First-principles data

Task: estimate the GGA-PBEsol result for LaCrO2S (P4/mmm) (remark: not the ground state).
Answer: net spin moment 0.59 μ_B/atom

Task: estimate the rev-vdW-DF2 result for orthorhombic ZnSn2CuO4 (Imm2, No. 44) (pressurized to 3 GPa).
Answer: net spin moment 0.07 μ_B/atom

Task: estimate the WC result for tetragonal RuSr2O2S2 (I4/mmm, No. 139) (-1.5% biaxial strain parallel to (110)).
Answer: net spin moment 0.26 μ_B/atom

Task: estimate the PBE+U result for cubic FeTlGeO4 (P213, No. 198).
Answer: net spin moment 0.00 μ_B/atom

Task: estimate the r2SCAN+rVV10 result for D03 GaFe3 (Fm-3m, No. 225).
Answer: net spin moment 1.80 μ_B/atom

Task: estimate the r²SCAN result for tetragonal lanthanum vanadate (I41/amd, No. 141).
Answer: net spin moment 0.00 μ_B/atom

Q: What does RPBE give for kesterite-type copper manganese tin sulfide?
A: The net spin moment is 0.62 μ_B/atom.
As measured, Cu2MnSnS4 (I-42m) has a saturation moment per atom of 0.5875 μB (in a saturating field, 1.4 K, vibrating-sample magnetometry).

Task: estimate the LDA result for Cr3Fe3Ge2 (P-6m2).
Answer: net spin moment 0.65 μ_B/atom

Task: estimate the GGA-PBE result for Li2MnCoAs2 (P-4m2) (remark: doubtful).
Answer: net spin moment 0.25 μ_B/atom

Q: What does GGA-PBEsol give for cubic Ni2OsSi (Fm-3m, No. 225) (fixed MnNi2Si cell)?
A: The net spin moment is 0.00 μ_B/atom.

Q: What does r2SCAN+rVV10 give for hexagonal VCrTe4 (P-6m2, No. 187)?
A: The net spin moment is 0.51 μ_B/atom.

Q: What does GGA-PBEsol give for orthorhombic lithium manganese silicate (Fmm2, No. 42) (+0.5% biaxial strain parallel to (100))?
A: The net spin moment is 0.00 μ_B/atom.

Task: estimate the PBE+U result for hexagonal V3RbGe2O9 (P63/mmc, No. 194).
Answer: net spin moment 0.40 μ_B/atom

Q: What does HSE06 give for cubic CoEu3O4 (Pm-3m, No. 221)?
A: The net spin moment is 2.77 μ_B/atom.

Task: estimate the r²SCAN result for monoclinic Ni5PdPt3Fe3 (Pm, No. 6).
Answer: net spin moment 1.29 μ_B/atom

Task: estimate the HSE06 result for La2Mn2N3Cl3 (P-6m2).
Answer: net spin moment 0.80 μ_B/atom